{"formula": "A-type scandium sesquioxide(0001) surface", "case": "16.7 Å film", "xc": "GGA-PBEsol", "E_vac − E_VBM [eV]": 6.93}
{"formula": "Cu2WS2Se2", "sg": "P2", "case": "sheet, 2 layers", "xc": "rSCAN", "E_vac − E_VBM [eV]": 5.68}
{"formula": "InGa2As3(11-20) surface", "sg": "P3m1, No. 156", "case": "6.2 Å film", "xc": "optB88-vdW", "E_vac − E_VBM [eV]": 5.05}
{"formula": "ZnO", "sg": "F-43m", "case": "(110) surface, 11.5 Å film", "xc": "GGA-PBE", "E_vac − E_VBM [eV]": 5.98, "lab value": "ZnO (P63mc): ionisation energy 8 eV (approximate)"}
{"formula": "wurtzite cadmium(II) selenide(10-10) surface", "case": "15.2 Å film", "xc": "r2SCAN meta-GGA", "E_vac − E_VBM [eV]": 5.98, "lab value": "CdSe (P63mc): ionisation energy 6.62 eV (photoemission)"}
{"formula": "NiAs-type magnesium telluride(10-10) surface", "sg": "P63/mmc, No. 194", "case": "10.9 Å film", "xc": "PBE+D4", "E_vac − E_VBM [eV]": 5.61}
{"formula": "milotaite (PdSbSe)", "case": "(001) slab, 6.3 Å film", "xc": "r2SCAN+rVV10", "E_vac − E_VBM [eV]": 4.91}
{"formula": "yttrium orthotantalate(010) surface", "sg": "P2/c, No. 13", "case": "16.1 Å film", "xc": "DFT-LDA", "E_vac − E_VBM [eV]": 7.90}
{"formula": "rock-salt CaO", "sg": "Fm-3m", "case": "(110) surface, 6.8 Å film", "xc": "HSE06@PBE", "E_vac − E_VBM [eV]": 4.96}
{"formula": "ordered Hf0.5Zr0.5O2(010) surface", "sg": "Pmmn, No. 59", "case": "7.2 Å film", "xc": "GGA-PBE", "E_vac − E_VBM [eV]": 5.94}
{"formula": "Bi3SbS3Te3", "sg": "Cm", "case": "(010) surface, 4.2 Å film", "xc": "GGA-PBE", "E_vac − E_VBM [eV]": 4.82}
{"formula": "Ge2Al2S5", "sg": "P-3m1, No. 164", "case": "2D slab, 1 layer", "xc": "rev-vdW-DF2", "E_vac − E_VBM [eV]": 5.62}
{"formula": "wurtzite copper monochloride(10-10) surface", "sg": "P63mc, No. 186", "case": "13.2 Å film", "xc": "LDA+U", "E_vac − E_VBM [eV]": 6.74}
{"formula": "ordered Hf0.5Ti0.5S2", "sg": "C2/c, No. 15", "case": "2D slab, 2 layers", "xc": "DFT-LDA", "E_vac − E_VBM [eV]": 6.25}
{"formula": "B2AsSb(11-20) surface", "sg": "R3m, No. 160", "case": "7.0 Å film", "xc": "HSE06 hybrid DFT", "E_vac − E_VBM [eV]": 5.42}
{"formula": "TiBi2AlO6", "sg": "R-3", "case": "(11-20) surface, 11.1 Å film", "xc": "GGA-PBEsol", "E_vac − E_VBM [eV]": 4.72}